MACE-MPA-0 (machine-learned potential) gives Bi₂Ge₂Se₇ (C2/m, #12) an average volume per atom of 31.5 Å^3/atom.

DFT-r2SCAN gives KLiZn3O4 (Cm) (+1% biaxial strain in the (001) plane) a m_h* (harmonic average over directions) of 1.038 m_e, a strain energy per atom of 0.939 meV/atom and an average in-plane stress (tensile positive) of 1.350 GPa.

DFT-PBEsol gives SnMoNbC (P3̄m1, #164) (remark: without LO-TO splitting) a highest phonon wavenumber at q = 0 (without LO–TO splitting) of 657 cm^-1.

MACE-MPA-0 (machine-learned potential) predicts that FeY₆Sb₂ (P6̄2m, #189) has an average volume per atom of 27.0 Å^3/atom. Experimentally, it has a volume of 26.85 Å³/atom (diffraction).

DFT-PBEsol predicts that SnRuLa (P4/nmm, #129) has an elastic stiffness c33 of 110.4 GPa, an elastic stiffness c44 of 10.23 GPa and a ν (Hill average) of 0.336.

DFT-HSE06 predicts that Cr₂Ti₃C₂N₃ (I4mm, #107) (at 12 GPa) has a calculated band-gap energy of 0.00 eV.

DFT-HSE06 predicts that CaH₂ (P4₂/mnm, #136) has a calculated band-gap energy of 4.10 eV.

PBEsol+SOC gives Al₂Fe₃Ti (P4/mmm, #123) a total magnetic moment per atom of 0.22 μB/atom.

DFT-r2SCAN predicts that V3Cr2 (R-3m) (on the lattice of V3Mo2) has a N(E) within ~0.2 eV of E_F of 1.139 states/eV per atom.

HSE06+D3(BJ) gives C₁₄H₁₄Cl₂N₂OZn (P1̄, #2) (at 1 GPa) (remark: doubtful: the cell isn't fully relaxed) an average volume per atom of 9.9 Å^3/atom. In the lab, C14H14Cl2N2OZn (P-1) at ambient pressure shows a volume of 11.29 Å³/atom (293 K, diffraction).

HSE06+D3 predicts that C₁₀H₁₀F₆ClN₂P (C2/m, #12) (+3% shear strain between [100] and [010]) has a mean nearest-neighbour distance of 1.251 Å, a shortest P–X distance (X in the first shell) of 1.614 Å and a maximum first-shell bond length around phosphorus of 1.615 Å.

HSE06+D3(BJ) predicts that C₁₆H₂₄B₂P₂ (P1̄, #2) (at 2 GPa) has a calculated smallest valence-to-conduction band gap at the same k-point of 4.869 eV and a m_h* (harmonic average over directions) of 1.597 m_e.

DFT-r2SCAN predicts that monoclinic MnGeO₃ (spins ferromagnetic) has a highest spin moment of any atom of 4.552 μ_B. Measurements on MnGeO3 (C2/c) find an ordered moment of 4.29 μB (for Mn, 4 K, neutron powder diffraction).

DFT-HSE06 gives fluorite CaF₂ (-1% uniaxial strain along [111]) a calculated band-gap energy of 9.37 eV. In the lab, unstrained CaF2 (Fm-3m) shows a band gap of 12.6 eV.

r²SCAN+D3(BJ) predicts that C4H3Cl2NS (P21/c) (at 3 GPa) has a lowest q = 0 optical phonon frequency ν_opt (minus sign if imaginary) of 25.89 cm^-1.

DFT-HSE06 predicts that Al₃Fe₅ (Im3̄m, #229) (+1% biaxial strain in the (001) plane) has a N(E) within ~0.2 eV of E_F of 0.232 states/eV per atom, a spin polarization P close to the Fermi level of -0.49 % and a highest spin moment of any atom of 3.030 μ_B.

AM05 gives HfFeNi6 (P4/mmm) (+2% uniaxial strain along [001], other dimensions held) a total magnetic moment per atom of 0.58 μB/atom.

DFT-r2SCAN gives Ga₄HfSc (F4̄3m, #216) (on the lattice of ScHfAl4) a N(E) within ~0.2 eV of E_F of 0.354 states/eV per atom.

DFT-PBEsol predicts that CdHg7Te8 (C2/m) has a cell length a of 27.85 Å, a cell length b of 4.247 Å, a c of 7.374 Å, a density of 9.699 g/cc, a mean nearest-neighbour distance of 2.996 Å and a cell angle beta (conventional cell) of 95.01 deg.

r²SCAN+D3(BJ) gives C₇H₃F₂N (P2₁/m, #11) (at 3 GPa) (remark: without LO-TO splitting) a highest phonon wavenumber at q = 0 (without LO–TO splitting) of 3281 cm^-1.

DFT-PBEsol gives AlIn₄PSb₄ (R3m, #160) a K_0 of 47 GPa.

AM05 predicts that Ga2SSe2 (C2/m) (on the lattice of Sc2SSe2) (remark: doubtful) has a m_h* (harmonic average over directions) of 0.565 m_e.

PBEsol+DMFT predicts that Ti₇Te (Fm3̄m, #225) has a long-time d-shell moment in the paramagnet (maximum over sites) of 0.346 μ_B, a maximum instantaneous local moment of a d shell of 1.700 μ_B and a QP mass enhancement of 1.247.

DFT-PBEsol predicts that Mg₂GeO₄ (I4̄2d, #122) (on the lattice of Mg2SiO4) (remark: doubtful) has a mean nearest-neighbour distance of 1.830 Å and a ⟨d⟩ from the Ge site to its 4 NNs of 1.769 Å.